DFT results

compound & symmetry & case & functional & remark & result & expt. \\
\hline
ScZrNi2Pb2 & P-4m2 & (001) surface & r2SCAN & - & adsorption energy of whole CH4 in r2SCAN -0.22 eV & - \\
tetragonal BaAg$_{2}$As$_{2}$ & I4/mmm & - & PBE & - & volume 24.0 Å³/atom & volume = 23.02 Å³/atom (295 K, diffraction) \\
tetragonal TlCuBrCl$_{2}$ & I4/mcm & - & PET-MAD corrected by r2SCAN+rVV10, by classical dynamics & an upper limit & log tracer diffusion coefficient of Cu (or its upper limit) at 600 K in the perfect crystal -8.27 log₁₀ of cm²/s & - \\
rhombohedral Cs$_{3}$Er$_{2}$Cl$_{9}$ & R-3c & - & r2SCAN+rVV10 & 4f moments left out & net moment 0.00 μB/atom & - \\
trigonal CaBeO$_{2}$ & P3$_{1}$21 & compare: mixture & PBEsol & - & volume in PBEsol 10.39 Å³ per atom; formation energy in PBEsol -2.901 eV per atom & - \\
monoclinic Sn$_{3}$O$_{4}$ & P2$_{1}$/c & - & HSE06 & - & calculated band gap 2.49 eV & Sn3O4 (P21/c): band gap = 2.61 eV (nanostructure, diffuse reflectance) \\
rhombohedral KAgSc$_{2}$S$_{4}$ & R3m & - & r2SCAN & - & volume 21.9 Å³/atom & - \\
diamond (C), doped with 10^19 cm⁻³ B and 10^18.5 cm⁻³ N, grown at 1300 °C with 10^0 bar of hydrogen & - & - & VASP (PBEsol with hybrid band edges) & hydrogen from H2 or its compound with the anion, whichever gives it the lower chemical potential & log10 of the holes per cm³ 16.43; log10 of the compensating charge per cm³ 15.49; log10 of the solubility per cm³ 14.80; supersaturation 0.578 eV & - \\
1T-Nb$_{2}$CS$_{2}$ & - & - & rev-vdW-DF2 & - & barrier to sliding 1.66 meV/Å² & - \\
trigonal BaSrPdAl & P3m1 & - & r2SCAN & - & density 3.91 g/cm³; energy above competing phases 60 meV/atom; cohesive energy 3.33 eV/atom; states at Fermi level 0.78 per eV per atom & - \\
tetragonal LiBaPt(001) surface & P4/nmm & - & r2SCAN+rVV10 & - & surface energy 0.48 J/m2 & - \\
monoclinic Rh$_{4}$P$_{3}$Te$_{5}$ & Pm & - & r2SCAN & - & energy of formation -0.48 eV/atom & - \\
CdTe (dopant: Sb, doping density: 10^16.65/cm³, growth: 800 °C at anion share 0.2) & - & - & our DFT code (r2SCAN) & - & log10 of the holes per cm³ 16.92; log10 of the compensating charge per cm³ 14.48; supersaturation -0.901 eV & - \\
rhombohedral Ca$_{2}$MgTeO$_{6}$ & R-3 & - & r2SCAN & - & energy of formation -2.53 eV/atom & - \\
orthorhombic Li$_{2}$BaI$_{4}$(101) surface & Pnma & - & r2SCAN+rVV10 & - & surface energy 0.27 J/m2 & - \\
cubic RaPtP(201) surface & P2$_{1}$3 & - & r2SCAN & - & work function 2.80 eV & - \\
hexagonal CuSbTe$_{2}$(11-20) surface & P6$_{3}$mc & - & r2SCAN+rVV10 & - & surface energy 0.38 J/m2 & - \\
Pb3Sb4O13 & R3m & - & r2SCAN & - & volume 14.4 Å³/atom & - \\
orthorhombic MgCoAs(101) surface & Pnma & - & PET-MAD, on a structure that it relaxed and DFT didn't & - & adsorption energy of Cl by a learned potential, which relaxed the structure -2.21 eV & - \\
hexagonal NaBaBi & P-62m & - & r2SCAN+rVV10 & - & energy of formation -0.97 eV/atom & - \\
1000 °C-annealed AlN with a GaN content of 2% and magnesium doping of 10^15.5 cm⁻³ (growth conditions: 1275 °C, anion share 1, 10^0 bar hydrogen) & - & - & VASP (PBEsol with hybrid band edges) & hydrogen from H2 or its compound with the anion, whichever gives it the lower chemical potential & acceptor level 1.20 eV & - \\
PdSbTe & P213 & - & r2SCAN & - & energy of formation -0.37 eV/atom & - \\
monoclinic Pt$_{2}$AuCd(001) surface & P2/m & - & PBE & - & work function 5.29 eV & - \\
Ru: the Ru(0001) surface with 1 C and 3 O added, structure 6add01 & - & - & our DFT code (PBEsol) & - & energy from the start -0.37 eV & - \\
tetragonal BaCN$_{2}$ & I4/mcm & - & r2SCAN & - & density 4.51 g/cm³; energy above competing phases -438 meV/atom; cohesive energy 5.75 eV/atom & BaCN2 (orthorhombic, Pn21a or Pnma): density = 3.11 g/cm³ (single crystal, X-ray density, X-ray diffraction) \\
rhombohedral SnF$_{3}$ & R-3 & - & r2SCAN+rVV10 & - & net moment 0.00 μB/atom & - \\
Li2Zn2(CO3)3 & C2 & - & r2SCAN & - & volume 9.4 Å³/atom & - \\
Li8HgCd3Cl16 & P2/m & - & r2SCAN+rVV10 & - & volume 20.9 Å³/atom & - \\
LaWN3 & R3c & - & r2SCAN & - & density 9.34 g/cm³; energy above competing phases -93 meV/atom; cohesive energy 6.47 eV/atom & - \\
HfO2: the (−111) surface of monoclinic HfO2 with 2 F and 2 H added, and 1 O removed, structure 44a485 & - & - & r2SCAN & - & energy from the start -3.19 eV & - \\
GaAs, doped with 10^20.7 cm⁻³ Zn and 10^18.7 cm⁻³ Te, grown at 1000 °C with anion share 0.7 and 10^−1.5 bar of hydrogen, annealed at 425 °C & - & - & HSE (33% exact exchange) defect energies in mass action & - & log10 of the holes per cm³ 20.52; log10 of the compensating charge per cm³ 19.86; log10 of the solubility per cm³ 20.36; supersaturation 0.140 eV & - \\
AgAlGeSe4 & I-4 & - & r2SCAN+rVV10 & - & volume 25.4 Å³/atom & - \\